Calculated properties

crystal  symmetry  system  method  remark  result  experimental value
calcium hafnium zirconium nitride Ca3Hf2ZrN6  C2/m, no. 12  -  DFT (LDA)  doubtful: it includes the strain energy of another functional's geometry  energy relative to the composition-weighted average of CaHfN2 and CaZrN2 in their R-3m forms 0.823 meV per atom  -
intermetallic Sc3RuRh2  P-3m1, no. 164  -  DFT (r2SCAN)  doubtful: it includes the strain energy of another functional's geometry  energy relative to the composition-weighted average of ScRh and ScRu in their Pm-3m forms -34.91 meV per atom  -
K3HCl2  P-3m1  +1.5% uniaxial strain along [11-20]  DFT (LDA)  -  E_strain 0.358 meV per atom; uniaxial stress (+ tensile, − compressive) 0.301 GPa  -
2H-WS2  P63/mmc, no. 194  +3.38% shear strain between [11-20] and [0001]  GFN1-xTB (tight binding)  doubtful: it relaxed to a cell whose proportions differ from the given one's by over 8%; without LO-TO splitting  ω_max(Γ) 450 cm⁻¹  WS2 (P63/mmc): highest zone-centre phonon = 438 cm⁻¹ (at 300 K, by infrared reflectance, on a pressed pellet)
intermetallic NbRu2Mn  Fm-3m, no. 225  -  hybrid DFT (HSE06)  doubtful: the average over energy may be far from the value at the Fermi level itself, and can even change the other way  average DOS within approximately ±0.4 eV of the Fermi level 0.532 states/eV per atom  -
BeCdSeTe  Pmm2, no. 25  -  hybrid DFT (HSE06)  -  maximum first-shell Te–neighbour separation r_max 2.458 angstrom  -
intermetallic TiIr2Cu  P4/mmm, no. 123  -  r²SCAN+SOC  -  V/N 13.7 Å3/atom  -
AgScSe2  R-3m  -  r²SCAN+D3(BJ)  -  V/N 21.5 Å3/atom  -
Cu2SnTe3  Imm2  -  rev-vdW-DF2  -  V/N 30.0 Å3/atom  -
CaF2  P-62m  -  DFT (LDA)  -  V/N 11.4 Å3/atom  CaF2 (Fm-3m): volume = 13.59 Å³/atom (298 K, diffraction)
intermetallic Cu2Al  Cmmm, no. 65  -  HISS  doubtful: it relaxed to a cell whose proportions differ from the given one's by over 8%  average DOS within approximately ±0.2 eV of the Fermi level 0.151 states/eV per atom  -
intermetallic PtNiAgAl3  P4mm, no. 99  -  MACE-MPA-0 (machine-learned potential)  doubtful: it relaxed to a cell whose proportions differ from the given one's by over 8%  B0 124 GPa  -
Ac4N2O3  C2/m, no. 12  -  DFT (PBEsol)  -  Debye temperature ΘD from the average sound velocity 227.2 K  -
Sb2AsBi9  P1  -  r²SCAN+rVV10  -  Hill shear modulus 18.33 GPa; E_Hill 46.99 GPa; Poisson's ratio (Hill) 0.282  -
SnSi7  Cm  +0.8% biaxial strain in the (001) plane  hybrid DFT (HSE06)  -  lattice constant a 13.18 angstrom; unit-cell edge length b 3.970 angstrom; length of lattice vector c 6.809 angstrom; ρ 2.988 g/cm3; nearest-neighbor distance averaged over all atoms 2.382 angstrom; shortest center-to-vertex distance in the Sn coordination polyhedron 2.529 angstrom  -
indium bismuth oxide InBiO4  P2/c, no. 13  +1.5% biaxial strain in the (001) plane  hybrid DFT (HSE06)  -  calculated direct band gap 1.216 eV; E_strain 4.233 meV per atom; average of the two in-plane principal stresses (tension taken as positive) 3.412 GPa  -
ScFe4Au  F-43m  -  DFT (r2SCAN)  -  frequency of the lowest Γ-point optical mode (negative values denote imaginary frequencies) 107.7 cm⁻¹  -
niobium vanadium gallium carbide Nb3VGa2C2  P3m1, no. 156  -  DFT (PBEsol)  -  stiffness matrix element C33 298.9 GPa; stiffness matrix element C44 143.3 GPa; Poisson's ratio (Hill) 0.243; polycrystalline longitudinal sound velocity 6.803 km s⁻¹; polycrystalline shear wave velocity 3.962 km s⁻¹; Debye temperature ΘD from the average sound velocity 548.8 K  -
magnesium gold fluoride MgAu2F8  C2/m, no. 12  -1.5% biaxial strain in the (001) plane  rVV10  -  E_strain 2.744 meV per atom; average of the two in-plane principal stresses (tension taken as positive) -2.165 GPa  -
Ag2ZnIn  Cmmm  -  DFT (PBEsol)  without LO-TO splitting  ω_max(Γ) 177 cm⁻¹  -
NbSnS2Se2  P-6m2, no. 187  at 0.5 GPa  DFT (LDA)  -  frequency of the lowest Γ-point optical mode (negative values denote imaginary frequencies) 43.97 cm⁻¹  -
Dy2ScInO  P4/mmm  -  DFT (PBEsol)  doubtful  ΔHf -1.53 eV/atom  -
ordered CdCu2S1.5Se1.5  P3m1, no. 156  -  DFT (PBEsol)  -  average DOS within approximately ±0.4 eV of the Fermi level 0.684 states/eV per atom; Hill shear modulus 12.34 GPa; E_Hill 35.04 GPa; stiffness matrix element C11 82.58 GPa; stiffness matrix element C12 66.57 GPa; stiffness matrix element C13 60.36 GPa  -
MgInAlO4  R3m  -1% uniaxial strain along [0001]  DFT (r2SCAN)  -  lattice constant a 3.290 angstrom; length of lattice vector c 24.85 angstrom; ρ 4.920 g/cm3; nearest-neighbor distance averaged over all atoms 1.932 angstrom; shortest center-to-vertex distance in the O coordination polyhedron 1.838 angstrom; maximum first-shell O–neighbour separation r_max 2.174 angstrom  -
intermetallic Pd3MgCu2  P-3m1, no. 164  -  DFT (PBEsol)  -  frequency of the lowest Γ-point optical mode (negative values denote imaginary frequencies) 55.74 cm⁻¹; phonon-limited in-plane resistivity ρab at 300 K 3.164 micro-ohm cm; phonon-induced electrical resistivity in the c direction at 300 K 3.561 micro-ohm cm; electron-phonon mass enhancement parameter λ 0.127; electronic mean free path at T = 300 K 28.68 nm  -
ordered Mg0.2Cd0.4Zn0.4O  R3m, no. 160  -  hybrid DFT (HSE06)  -  V/N 13.6 Å3/atom  -
In2GaSb2As  P3m1, no. 156  -  DFT (PBEsol)  -  V/N 30.5 Å3/atom  -
ordered LaAuSb0.5P0.5  P3m1, no. 156  -  hybrid DFT (HSE06)  doubtful: it includes the strain energy of another functional's geometry  ΔHf -1.04 eV/atom  -
intermetallic ZrRhPdAg  Pmmm, no. 47  -  DFT (PBEsol)  -  ΔHf -0.59 eV/atom  -
intermetallic FeCo2Ni5  P2/m, no. 10  -  DFT (PBEsol)  -  ΔHf -0.02 eV/atom  -
sodium tin hydride NaSnH  Ama2, no. 40  -  PET-OMAD-S (machine-learned potential)  -  V/N 21.0 Å3/atom  -
intermetallic V7W  I4/mmm, no. 139  -  DFT (r2SCAN)  -  calculated bandgap energy 0.00 eV  -